Calculated properties

B2 YIr [Pm-3m] / DFT-r2SCAN / density of states at the Fermi level: 0.25 per eV per atom
CsLiTiO3 [Cmcm] / DFT-r2SCAN / formation energy: -2.71 eV atom⁻¹
CsBiGeTe3 [P2_1/m] / r2SCAN+rVV10 / VBM-referenced center of mass of the occupied Ge 4s partial DOS: -7.39 eV / Ge 4p orbital occupancy per atom: 2.3 / Te 5s orbital occupancy per atom: 1.8 / VBM-referenced center of mass of the occupied Te 5s partial DOS: -10.53 eV / Te 5p orbital occupancy per atom: 4.5 / VBM-referenced center of mass of the occupied Te 5p partial DOS: -1.92 eV
Ba3CuU2S9 [Cm] / r2SCAN+rVV10 / mean Ba Bader volume: 27.7 Å3 / mean Cu Bader volume: 10.5 Å3 / mean U Bader volume: 17.6 Å3 / mean S Bader volume: 27.9 Å3
La2NiAlO6 [C2/m] / r2SCAN+U / Curie point T_c: 23 K / magnetic transition temperature (MFA): 29 K / Weiss constant θ: 29 K / magnon bandwidth: 22 meV / stiffness constant D in the magnon dispersion E = Dq²: 73 meV Å² / exchange constant A: 0.26 pJ/m
ZrTiNi [P4/nmm] / DFT-r2SCAN / plasma frequency: 2.76 eV / rms Fermi velocity ⟨v_F²⟩^(1/2): 3.24 ×10⁵ m/s / resistivity–mean free path product (ρλ): 23.7 ×10⁻¹⁶ Ω m² / lowest plasma frequency ω_p: 2.56 eV / largest principal plasma frequency: 3.11 eV / ρ × λ (best axis): 20.1 ×10⁻¹⁶ Ω m²
Ac2MnIrO8 [P-1], recoil-free γ-ray resonance absorption by iridium-193 / DFT-r2SCAN / iridium isomer shift referenced to metallic iridium: 0.56 mm/s
MgTi5Pd6 [Immm] / DFT-r2SCAN / volume scaling exponent of the magnetic moment: 1.20 / K: 151 GPa
Sr2CrO4 [P2_1/c] / r2SCAN+U shifted to the HSE06 gap / energy at which direct absorption first reaches 1 per micrometre: 3.72 eV / computed blueshift of the absorption onset from the bandgap: 0.10 eV / energy at which direct absorption first reaches 10 per micrometre: 3.88 eV / α at 589 nm (direct transitions only): 0.00 per μm / ideal PCE at 0.5 μm absorber thickness (direct transitions only): 0.5 %
Rb2La2PaSe6 [C2/m] / r2SCAN+rVV10 / unsigned on-site spin magnetic moment (Pa, w/ SOC): 0.88 μB / net spin moment with SOC: 0.93 μB per formula unit
BaSrCa2Pd [P4/mmm] / DFT-r2SCAN / formation energy: -0.28 eV atom⁻¹
Ti3Rh4Au [P4/mmm] / DFT-r2SCAN / absorption cross section per particle volume (C_abs/V) for a small sphere immersed in water, 400 to 700 nm: 8.3 μm²/μm³ / absorption cross section per particle volume (C_abs/V) for a small sphere immersed in water, 700 to 1350 nm: 3.1 μm²/μm³
Sr2PdAs3 [Fmmm] / r2SCAN+rVV10 / Pd 4d orbital occupancy per atom: 9.4 / occupied Pd 4d band centre relative to E_F: -3.16 eV / As 4s orbital occupancy per atom: 1.7 / occupied As 4s band centre relative to E_F: -11.06 eV / As 4p orbital occupancy per atom: 4.0 / occupied As 4p band centre relative to E_F: -3.09 eV
CaLa2Cu4Si4 [Immm] / DFT-r2SCAN / shear modulus: 52.1 GPa / Young's modulus E: 132 GPa / Poisson's coefficient ν: 0.26 / crystallographic density D_x: 5.43 g/cm3 / K: 91.4 GPa / universal anisotropy index A^U: 0.09
C14H14FeO7 [P2_1] / r2SCAN+rVV10 / V/N: 9.6 A^3/atom
TlAuUSe3 [Cmcm] / r2SCAN+rVV10 / m*_DOS (electrons): 2.0 m₀ / electron effective density of states (Nc) at 300 K: 7e+19 per cm³ / energy distance to the next-lowest conduction band with the same spin orientation: 0.15 eV / ΔE from CBM to opposite-spin CBM: 0.97 eV / m_h*: 2.5 m₀ / density-of-states mass m_d* for holes: 1.7 m₀
LaNi5Zn7 [Imm2] / DFT-r2SCAN / density of states at the Fermi level: 0.40 per eV per atom
potassium tetrafluorocuprate(II) [Cmce] / r2SCAN+U / V/N: 15.5 A^3/atom [experimental value: volume 15.85 Å³/atom (diffraction)]
Ti4WGa3 [I4/mmm] / DFT-r2SCAN / nearest-neighbour Ti–Ga distance: 2.68 Å / nearest-neighbour Ti–W distance: 2.71 Å
C14H14N4O6 [P-1] / r2SCAN+rVV10 shifted to the HSE06 gap / refractive index in the long-wavelength limit: 1.77 / ε_inf: 3.12 / refractive index at a wavelength of 589 nm: 1.81 / optical anisotropy Δn in the long-wavelength limit: 0.396 / birefringence value (Δn) at λ = 589 nm: 0.434 / Abbe number (ν_d): 27
cotunnite-type europium(II) chloride, recoil-free γ-ray resonance absorption by europium-151 / r2SCAN+rVV10 / Eu isomer shift relative to EuF3: -14.4 mm/s / quadrupolar coupling constant at the Eu nucleus: -8.75 mm/s / zz component of the Eu electric-field-gradient tensor in its principal axis system: -6.96 ×10²¹ V/m² / Eu-site field-gradient asymmetry parameter: 0.74
Mg2PtBi [P4/mmm] / DFT-r2SCAN / interband contribution to ε_2 at 0.5 eV: 89 / interband contribution to ε_2 at 0.75 eV: 61 / interband contribution to ε_2 at 1 eV: 21 / interband contribution to ε_2 at 1.25 eV: 18 / interband contribution to ε_2 at 1.5 eV: 13 / interband contribution to ε_2 at 2 eV: 12
BaMnSb2 [I4/mmm] / r2SCAN+rVV10 / V/N: 30.4 A^3/atom [experimental value: volume 31.22 Å³/atom (diffraction)]
CsBaFe2Cl8 [C2/m] / DFT-HSE06 / computed spin-resolved band gap (one channel): 5.89 eV
La2Pt6CuB [R-3m] / DFT-r2SCAN / resistivity–mean free path product along the worst axis: 38.2 ×10⁻¹⁶ Ω m²
RuIr5Ga6 [Immm] / DFT-r2SCAN / shear modulus: 95.9 GPa / Young's modulus E: 254 GPa / Poisson's coefficient ν: 0.33 / crystallographic density D_x: 14.9 g/cm3 / K: 245 GPa / universal anisotropy index A^U: 0.07
NaBa4B3N6 [Im-3m] / DFT-r2SCAN / K_0: 68 GPa
RhCuAuIn [Pmmm] / DFT-r2SCAN / mean Rh Bader volume: 16.9 Å3 / mean Cu Bader volume: 12.0 Å3 / mean Au Bader volume: 19.1 Å3 / mean In Bader volume: 14.5 Å3
Ti3NbAl2 [P-3m1] / DFT-r2SCAN / nearest-neighbour Ti–Al distance: 2.65 Å / nearest-neighbour Ti–Nb distance: 2.74 Å
Y2Co5Zn5 [Pmmm] / DFT-r2SCAN / plasma frequency: 3.99 eV / rms Fermi velocity ⟨v_F²⟩^(1/2): 4.28 ×10⁵ m/s / resistivity–mean free path product (ρλ): 15.6 ×10⁻¹⁶ Ω m² / lowest plasma frequency ω_p: 2.97 eV / largest principal plasma frequency: 5.16 eV / ρ × λ (best axis): 10.6 ×10⁻¹⁶ Ω m²
Cs2RbK3Br6 [C2/m] / r2SCAN+rVV10 shifted to the HSE06 gap / refractive index in the long-wavelength limit: 1.62 / ε_inf: 2.62 / refractive index at a wavelength of 589 nm: 1.64 / optical anisotropy Δn in the long-wavelength limit: 0.003 / birefringence value (Δn) at λ = 589 nm: 0.004 / Abbe number (ν_d): 38
Rb2CoCl4 [Pnma] / r2SCAN+U+rVV10 / mean Rb Bader volume: 28.2 Å3 / mean Co Bader volume: 12.6 Å3 / mean Cl Bader volume: 34.0 Å3